crystal	space group	case	theory	result	measured
Ge5Si	#156	neutral Si_i, calculated in a cell of 24 atoms	DFT-PBEsol	calculated gap between the highest occupied and lowest unoccupied levels 0.000 eV	-
Cd2I3Cl	R-3m	sheet, 3 layers	optB86b-vdW	ionization energy 6.44 eV	-
beta-InSe	P63/mmc	sheet, 3 layers	PBE+D3(BJ)	conduction band minimum below the vacuum level 4.68 eV	InSe (layered, R3m): electron affinity = 4.45 eV (few layers)
Co-Ni-Al compound CoNi3Al4	#123	Pt_Ni (next to 8 Al and 6 Ni), 8.33% Pt doping, +1.5% biaxial strain in the (001) plane	DFT-PBEsol	lattice parameter a 4.099 Å; c-axis lattice parameter 5.656 Å; average nearest-neighbor distance at the 14-coordinate dopant site 2.693 Å; relative change in volume per atom 1.089 %	-
TaVC	P3m1	(11-20) surface, 6.0 Å film	DFT-PBEsol	calculated band-gap energy 0.00 eV	-
In2GaSb2As	#8	(010) surface plane, film 4.5 angstroms in thickness	DFT-PBE	calculated band-gap energy 1.15 eV	-
tetragonal tin(II) oxide	-	neutral V_Sn, calculated in a cell of 32 atoms	PBE+D3(BJ)	avg. 1NN radial relaxation around the defect (+ outward, − inward) 0.186 Å; largest atomic shift in the host crystal 0.187 Å	-
B4P3N	P-43m	-	DFT-PBE	reciprocal of the direction-averaged inverse hole effective mass 0.280 m_0; isotropic shear modulus μ (Hill approximation) 182.2 GPa; polycrystalline Young's modulus (Hill) 411.9 GPa; highest zone-center phonon frequency of the computed cell 862.3 cm-1; BN–BP mixing energy (F-43m endmembers as reference) 344.1 meV atom⁻¹	-